Computed values

PBEsol run on V2MoGe2 (P4/mbm) finished: density of states within about 0.2 eV of the Fermi energy = 0.938 states/eV per atom, modulus of rigidity (Hill average) = 90.66 GPa, polycrystalline Young's modulus (Hill) = 235.5 GPa, elastic tensor component C11 = 309.9 GPa, elastic tensor component C12 = 180.5 GPa, elastic tensor component C13 = 138.8 GPa
BEEF-vdW run on Sr2Cu3O5 (Cmmm) finished: density of states within about 0.2 eV of the Fermi energy = 0.321 states/eV per atom
PBEsol run on cubic NbCu3 (Fm-3m, no. 225) finished: density of states within about 0.2 eV of the Fermi energy = 0.367 states/eV per atom, Fermi-surface average of v_F = 4.085 10⁵ m/s, modulus of rigidity (Hill average) = 54.35 GPa, polycrystalline Young's modulus (Hill) = 148.3 GPa, elastic tensor component C11 = 208.8 GPa, elastic tensor component C12 = 169.7 GPa
r2SCAN run on Ga2Al2N3P (R3m), -0.5% biaxial strain in the (0001) plane finished: density of states within about 0.2 eV of the Fermi energy = 0.077 states/eV per atom, strain-induced change in total energy = 0.719 meV per atom, mean in-plane stress σ_∥ (positive = tensile) = -1.737 GPa
r2SCAN run on Mn7Sn (I4/mmm) (remark: not the ground state; doubtful) finished: density of states within about 0.2 eV of the Fermi energy = 0.802 states/eV per atom, spin polarization near the Fermi level = -29.77 %, modulus of rigidity (Hill average) = 47.01 GPa, polycrystalline Young's modulus (Hill) = 114.0 GPa, elastic tensor component C11 = 108.7 GPa, elastic tensor component C12 = 27.94 GPa
vdW-DF3-opt2 run on tetragonal Ta2P (I4/mcm, no. 140) finished: density of states within about 0.2 eV of the Fermi energy = 0.710 states/eV per atom
WC run on orthorhombic Sn2PbSi5 (Cmm2, no. 35) finished: density of states within about 0.2 eV of the Fermi energy = 0.082 states/eV per atom
PBEsol run on ThCuSbO (P4/nmm) finished: density of states within about 0.2 eV of the Fermi energy = 0.071 states/eV per atom
HISS run on orthorhombic Ti3Sn, at a pressure of 8 GPa finished: density of states within about 0.2 eV of the Fermi energy = 0.551 states/eV per atom
TASK run on Pt6In (R-3) finished: density of states within about 0.2 eV of the Fermi energy = 0.727 states/eV per atom
OFR2 run on hexagonal LaNiSb (P63/mmc, no. 194) finished: density of states within about 0.2 eV of the Fermi energy = 0.471 states/eV per atom
optB88-vdW run on Ti3Pd5 (P4/mmm), +2.4% uniaxial strain along [100], other dimensions held finished: density of states within about 0.2 eV of the Fermi energy = 0.711 states/eV per atom
PBEsol run on rhombohedral In4C3 (R-3m, no. 166), uniaxial strain ε = +1.5% along [11-20] finished: density of states within about 0.2 eV of the Fermi energy = 0.051 states/eV per atom, strain-induced change in total energy = 1.664 meV per atom, longitudinal stress in uniaxial tension (+) or compression (−) = 2.199 GPa
HISS+SOC run on monoclinic Zr2Nb2Ge3 (C2/m, no. 12), (001) biaxial strain, ε = +1.5% finished: density of states within about 0.2 eV of the Fermi energy = 0.319 states/eV per atom
PBEsol run on monoclinic MgCd2Hg2S5 (C2/m, no. 12) finished: density of states within about 0.2 eV of the Fermi energy = 0.243 states/eV per atom
WC run on hexagonal BaAlGe (P-6m2, no. 187) finished: density of states within about 0.2 eV of the Fermi energy = 0.551 states/eV per atom, Fermi-surface average of v_F = 4.501 10⁵ m/s
r2SCAN run on tetragonal Sc2Ti2BiSb (I4mm, no. 107) finished: density of states within about 0.2 eV of the Fermi energy = 1.097 states/eV per atom
LDA run on manganese aluminum boride MAB phase finished: density of states within about 0.2 eV of the Fermi energy = 0.561 states/eV per atom, spin polarization near the Fermi level = 21.13 %, highest spin magnetic moment among all atomic sites = 0.377 Bohr magnetons [measured: ordered moment = 0.71 μB (for Mn, at 1.6 K, by neutron diffraction)]
PBEsol run on tetragonal WFe2Ni (P4/mmm, no. 123), under biaxial strain of +1.6% in the (001) plane, other dimensions fixed finished: density of states within about 0.2 eV of the Fermi energy = 0.831 states/eV per atom, Fermi-surface average of v_F = 2.516 10⁵ m/s, spin polarization near the Fermi level = -45.14 %, highest spin magnetic moment among all atomic sites = 1.082 Bohr magnetons, orbital magnetic moment of the most magnetic element = 0.038 Bohr magnetons, strain-induced change in total energy = 10.24 meV per atom
r2SCAN+rVV10 run on tetragonal MgGe2 (P42/mnm, no. 136) finished: density of states within about 0.2 eV of the Fermi energy = 0.411 states/eV per atom
v2-sregTM run on tetragonal RhCuAl3 (I4mm, no. 107) finished: density of states within about 0.2 eV of the Fermi energy = 0.397 states/eV per atom
HSE06 run on C15 LaOs2 finished: density of states within about 0.2 eV of the Fermi energy = 0.780 states/eV per atom
PBEsol run on tetragonal Gd3Si2 (P4/mbm, no. 127) finished: density of states within about 0.2 eV of the Fermi energy = 0.865 states/eV per atom, spin polarization near the Fermi level = 8.19 %, modulus of rigidity (Hill average) = 46.66 GPa, polycrystalline Young's modulus (Hill) = 115.7 GPa, elastic tensor component C11 = 142.9 GPa, elastic tensor component C12 = 48.97 GPa
HSE06 run on MnPd8 (I4/mmm), -1.5% biaxial strain in the (110) plane, other dimensions held finished: density of states within about 0.2 eV of the Fermi energy = 0.420 states/eV per atom, spin polarization near the Fermi level = -58.77 %, highest spin magnetic moment among all atomic sites = 4.399 Bohr magnetons, strain-induced change in total energy = 7.911 meV per atom, mean in-plane stress σ_∥ (positive = tensile) = -5.905 GPa